Simulation summary

r²SCAN gives Mo4ZrMgK2O16 (C2/m, no. 12) an average Bader charge of K of 0.89 e, an average Bader charge of Mg of 1.79 e, an average Bader charge of Zr of 2.77 e, an average Bader charge of Mo of 2.74 e and an average Bader charge of O of -1.08 e.
r²SCAN predicts that NiCoV2 (P4/mmm, no. 123) has an E_f of -0.12 eV atom⁻¹.
r2SCAN+U gives Ca3YMn3O15B4 (Pm, no. 6) a hole effective mass along b of 2.0 m₀, a hole eff. mass (4° from a) of 12 m₀ and a hole mass 4° off the ab-plane normal of 46 m₀.
r²SCAN gives InAuHo (P-62m, no. 189) a bulk modulus B_0 of 96 GPa.
r²SCAN predicts that NpBaLi2F8 (C2, no. 5) has a mean atomic volume of 14.0 Å³/atom.
r²SCAN gives SnAg3Mg4 (R-3m, no. 166) a N(E_F) of 0.29 per eV per atom.
r²SCAN predicts that CuK3O3 (P-1, no. 2) has an electric field gradient V_zz at Cu of -7.74 ×10²¹ V/m², a copper electric field gradient (EFG) asymmetry parameter of 0.13, a magnitude of e²qQ/h at the Cu site of 41.2 MHz and a highest-frequency Cu NQR line of 20.6 MHz.
r²SCAN predicts that HgLu3N (Pm-3m, no. 221) has a d_NN(Lu–N) of 2.32 Å and a d_NN(Lu–Hg) of 3.28 Å.
r2SCAN with spin–orbit coupling gives W2Y2O9 (Pbcn, no. 60) a r2SCAN band gap with spin-orbit coupling of 2.73 eV.
r²SCAN predicts that FrCrN2 (Fd-3m) has a total magnetic moment per atom of 0.25 μB/atom.
r2SCAN+rVV10 predicts that PuHo2Cs2S6 (C2/m, no. 12) has a conduction-band effective mass of 40.00 m₀.
r2SCAN+rVV10 shifted to the HSE06 gap gives hexagonal cesium cadmium trichloride a refractive index in the long-wavelength limit of 1.78, a clamped-ion dielectric permittivity ε(∞) of 3.15, a 589 nm refractive index of 1.81, a long-wavelength birefringence of 0.005, a double refraction for 589 nm light of 0.005 and an Abbe no. of 35. When it is measured, the refractive index is 1.737 (at 589 nm, in the basal plane, grain immersion in white light).
r²SCAN predicts that Zn5Ir3 (I4/mmm, no. 139) has a 400–700 nm absorption cross section per volume of a sphere in water in the small-particle limit of 18 μm²/μm³ and a 700–1350 nm absorption cross section per volume of a sphere in water in the small-particle limit of 5.2 μm²/μm³.
r²SCAN gives Ag2PdY3 (P4/mmm, no. 123) an imaginary dielectric function ε_2 (interband only) at 3 eV of 4.9 and an imaginary dielectric function ε_2 (interband only) at 5 eV of 7.4.
r2SCAN+U gives Cr3B7O13Br (F-43c, no. 219) a number of 3d electrons per chromium atom in filled states of 4.4, a VBM-referenced center of mass of the occupied Cr 3d partial DOS of -1.59 eV, a number of 2p electrons per boron atom in filled states of 1.1, a VBM-referenced center of mass of the occupied B 2p partial DOS of -8.22 eV, a number of 2p electrons per oxygen atom in filled states of 4.9 and a VBM-referenced center of mass of the occupied O 2p partial DOS of -6.08 eV.
r2SCAN+U gives Co3NiCs2F12 (C2/m, no. 12) a calculated E_g^dir of 0.97 eV.
r²SCAN gives PtIr2Ni (I-4m2, no. 119) a density of states at the Fermi energy including spin-orbit interaction of 0.86 per eV per atom and a SOC-corrected cohesive energy of 5.62 eV atom⁻¹.
r2SCAN+rVV10 predicts that tin(II) selenide (Fmm2, no. 42) has a d_NN(Sn–Se) of 2.71 Å.
r²SCAN predicts that Ho3TaO7 (C2221) has an E_f of -3.76 eV atom⁻¹.
r²SCAN gives AlFeCuS4 (P4122, no. 91) an orbital-resolved DOS at E_F for Cu 3d (eV⁻¹ per Cu atom) of 0.047, an orbital-resolved DOS at E_F for Fe 3d (eV⁻¹ per Fe atom) of 0.33, an orbital-resolved DOS at E_F for Al 3p (eV⁻¹ per Al atom) of 0.005 and an orbital-resolved DOS at E_F for S 3p (eV⁻¹ per S atom) of 0.046.
HSE gives Ba2Se3S (P1, no. 1) a calculated E_g^dir of 1.96 eV and a calculated SOC-corrected band gap of 1.67 eV.
r²SCAN gives the 193Ir Mössbauer spectrum of Ag3IrF7 (Cm) a δ_IS (Ir, rel. to Ir metal) of -1.81 mm/s.
r2SCAN+rVV10 gives C11H16O2 (P21, no. 4) a mean Bader atomic volume of carbon of 8.5 Å3, a mean Bader atomic volume of hydrogen of 6.3 Å3 and a mean Bader atomic volume of oxygen of 18.3 Å3.
r²SCAN gives Ag4GeO5 (I4) an E_f of -0.58 eV atom⁻¹.